[PBEsol] Co3Mn in P-6m2 (remark: doubtful): density of states within about 0.2 eV of the Fermi energy = 1.384 states/eV per atom, mean carrier speed at the Fermi energy = 2.664 10⁵ m/s, spin polarization near the Fermi level = 6.36 %, maximum spin magnetic moment on a single atom = 1.433 Bohr magnetons, spin-orbit-induced magnetic anisotropy energy (positive for an easy axis) = 0.021 meV atom⁻¹, MAE per unit volume (positive for easy-axis anisotropy) = 0.337 MJ/m³ [experimental value: Co0.75Mn0.25 (alloy, Fm-3m): ordered moment 0.6 μB (for Co, average moment)]
[r2SCAN] Zr3Bi2Sb in Cmcm: volume = 24.8 Å³/atom
[r²SCAN+D3(BJ)] ReNb₂WSe₈ (rhenium niobium tungsten selenide) in Pmm2: ρ = 7.822 g/cc, average nearest-neighbour interatomic distance = 2.533 Å, unit-cell edge length a = 3.353 Å, length of lattice vector b = 12.94 Å, lattice constant c = 5.811 Å, average Re-site bond length (6 nearest neighbors) = 2.522 Å
[r²SCAN+rVV10] SbBN₂ in P2₁/m (remark: doubtful): density of states within about 0.2 eV of the Fermi energy = 0.079 states/eV per atom
[PBEsol] Ta3NbO6 in P-1, +2.4% uniaxial strain along [100], other dimensions held: calculated Eg = 0.43 eV
[PBEsol] Sc3GaAl4N8 in Cm, +2% biaxial strain in the (010) plane, other dimensions held: energy difference ΔE with respect to the unstrained lattice = 10.51 meV atom⁻¹, average in-plane stress (σxx + σyy)/2 (tensile > 0) = 7.119 GPa
[PET-OMAD-S (machine-learned potential)] Ga₄Y₃N₇ (gallium yttrium nitride) in R3m: elastic stiffness c44 = 3.62 GPa, isotropic Poisson ratio (VRH) = 0.411
[TASK] B₄SbAsP₂ in Pm, [010]–[001] shear strain: +3%: me* = 0.29 m_e
[EAM (force field)] Ti3MoCu3 in R3m: elastic stiffness c44 = 34.31 GPa, isotropic Poisson ratio (VRH) = 0.368, aggregate compressional wave velocity VP = 4.798 km/s, S-wave velocity of the polycrystalline material = 2.191 km/s, θD from elastic constants = 294.6 K
[r²SCANh] Ge₂Zn₂SeTe₃ in P3m1: calculated direct band gap = 0.668 eV
[GAM] intermetallic Cs₂AuBi in Cmcm: me* = 0.19 m_e
[PET-OMat-S (machine-learned potential)] intermetallic Pt₇Ni₅ in Pmm2, ε_biax = +2% in the (010) plane: volume = 14.1 Å³/atom
[HSE06] Ca₂Au₃P (calcium gold phosphide) in R-3m, cell parameters taken from Ca₂Rh₃P: density of states within about 0.2 eV of the Fermi energy = 0.272 states/eV per atom
[PET-MAD-S 1.6 (machine-learned potential)] intermetallic AgTiPt₆ in P4/mmm: elastic stiffness c44 = 77.47 GPa, isotropic Poisson ratio (VRH) = 0.332, aggregate compressional wave velocity VP = 3.989 km/s, S-wave velocity of the polycrystalline material = 1.999 km/s, θD from elastic constants = 268.6 K
[r2SCAN] Ba₃Sr₃Zn₂CdIn₃ in Imm2: E_f = -0.38 eV/atom
[HSE06+D3(BJ)] HfZr2S6 in P-31m: calculated Eg = 1.71 eV